At the PBE+D3(BJ) level, orthorhombic In₂NP in Pmn2₁, no. 31 shows an average volume per atom of 20 Å³/atom.
At the optB88-vdW level, Ti6AlSiC4 in P-6m2 shows an average volume per atom of 12 Å³/atom.
According to SevenNet-0 (machine-learned potential), LiNbS2 in P-6m2 has an average volume per atom of 16 Å³/atom. Experiment gives LiNbS2 (P63/mmc) a volume of 15.49 Å³/atom (diffraction).
At the PET-OMAD-S (machine-learned potential) level, Al2Sn in I4/mmm (remark: doubtful: it relaxed to a cell whose proportions differ from the given one's by over 8%) shows an average volume per atom of 20 Å³/atom.
At the DFT (PBEsol) level, rhombohedral Ga₅PAs₄ in R3m, no. 160 shows an average volume per atom of 22 Å³/atom.
According to DFT (PBEsol), RuNiAl4 in R-3m (+1% biaxial strain in the (10-10) plane) has an average volume per atom of 16 Å³/atom.
According to DFT (PBE), rhombohedral Au₃AgSn₄ in R3, no. 146 ((0001) biaxial strain, ε = +1%) has an average volume per atom of 23 Å³/atom.
At the CHGNet 0.3.0 (machine-learned potential) level, rhombohedral InGaSc₂N₄ in R3m, no. 160 ((0001) biaxial strain, ε = +3%) shows an average volume per atom of 15 Å³/atom.
At the PET-MAD-S 1.6 (machine-learned potential) level, CsLi3O2 in P-3m1 shows an average volume per atom of 21 Å³/atom.
According to PET-OMat-S (machine-learned potential), rhombohedral PrY in R3̄m, no. 166 (remark: not the ground state) has an average volume per atom of 34 Å³/atom.
According to PET-OMat-S (machine-learned potential), wurtzite gallium nitride ((112̄0) biaxial strain, ε = +2.4%) has an average volume per atom of 12 Å³/atom. In the lab, unstrained GaN (P63mc) shows a volume of 11.52 Å³/atom (diffraction).
At the PET-OMat-S (machine-learned potential) level, 6H-zinc sulfide ((0001) biaxial strain, ε = -1.5%) shows an average volume per atom of 20 Å³/atom. As measured, unstrained ZnS (8-layer polytype, P63mc) has a volume of 19.71 Å³/atom (diffraction).